Crystal, Space group, System, observed, Functional, Remark, Result
bismuth thallium fluoride (BiTlF₆), "Fm3̄m, No. 225", "uniaxial [001] strain of +2.4%, laterally clamped", -, AM05, -, calculated smallest direct gap 2.852 eV
potassium gold sulfide (K₃AuS₂), "R32, No. 155", -, -, PBEsol, -, calculated smallest direct gap 1.764 eV
stannite-type AZTS, -, at 4.5 gigapascals, -, r2SCAN0, -, calculated smallest direct gap 2.417 eV
stannite Cu2CdSiTe4, I-42m, -1.5% biaxial strain in the (100) plane, -, HLE16, -, calculated smallest direct gap 1.026 eV
Li2SrSnSe4, I-42m, -, -, LAK, -, calculated smallest direct gap 2.412 eV
half-Heusler TiPtGe, F-43m, +3.6% shear strain between [001] and [110], -, PBEsol, -, calculated smallest direct gap 1.692 eV
sodium lithium zinc sulfide (NaLiZnS₂), "P3m1, No. 156", -, "NaLiZnS2 (alloy, P-3m1): band gap 3.41 eV (UV-Vis transmission)", PBEsol, -, calculated smallest direct gap 1.842 eV
indium copper titanium chloride (InCuTiCl₆), "P312, No. 149", -, -, HSE06, -, calculated smallest direct gap 1.114 eV
BaRhO₆I, "P312, No. 149", at 15 gigapascals, -, PBEsol, doubtful: two programs disagree under PBEsol, calculated smallest direct gap 1.407 eV
tantalum tin oxide (Ta₂SnO₆), "C2/c, No. 15", +1% [010] uniaxial strain, -, DD-r2SCANH, -, calculated smallest direct gap 3.638 eV
Ag₃AsO₃, "R3c, No. 161", +0.75% equibiaxial strain in (0001), -, HSE06, -, calculated smallest direct gap 3.201 eV
Ca₂ZrS₂Se₂, "I4/mmm, No. 139", -, -, HSE06, -, calculated smallest direct gap 0.894 eV
Sr2CaBr6, C2/m, +0.75% uniaxial strain along [001], -, r2SCAN0, -, calculated smallest direct gap 6.512 eV
ordered AlP₀.₆₂₅Sb₀.₃₇₅, "Amm2, No. 38", -, -, LDA, -, calculated smallest direct gap 0.670 eV
bismuthyl iodide (BiOI), -, "2D slab, biaxially strained in plane by +1.5%", -, HSE06@PBE, -, calculated smallest direct gap 2.572 eV
beta-InSe, P63/mmc, -, "band gap 1.27 eV (300 K, optical absorption)", GW (G₀W₀@PBE), -, calculated smallest direct gap 1.095 eV
stannite Cu₂ZnSiTe₄, "I4̄2m, No. 121", -, "band gap 1.47 eV (stannite, 300 K, direct)", B3LYP, -, calculated smallest direct gap 1.243 eV
PbMg₅S₄Se₂, "P3m1, No. 156", -, -, HSE06, -, calculated smallest direct gap 2.440 eV
K₅CuO₂Te, "P4/mmm, No. 123", -, -, r2SCAN, -, calculated smallest direct gap 1.484 eV
C₁₃H₁₁Br₂N₂Sb, "Cm, No. 8", +1% equibiaxial strain in (001), -, DD-r2SCANH, -, calculated smallest direct gap 4.289 eV
NaYSSe, "R3m, No. 160", -, -, HSE06, -, calculated smallest direct gap 3.783 eV
BiSc3O6, R-3, -, -, r2SCAN0, -, calculated smallest direct gap 5.038 eV; median optical transition energy 9.113 eV
CdZnSSe, P63mc, on the lattice of MgZnSSe, "Cd0.5Zn0.5S0.5Se0.5 (wurtzite, P63mc): band gap 2.43 eV (film, 300 K, optical transmission)", HSE06, -, calculated smallest direct gap 2.490 eV; median optical transition energy 7.114 eV
MgCd3Zn2Se6, Cm, -1% biaxial strain in the (001) plane, -, HSE06, -, calculated smallest direct gap 1.971 eV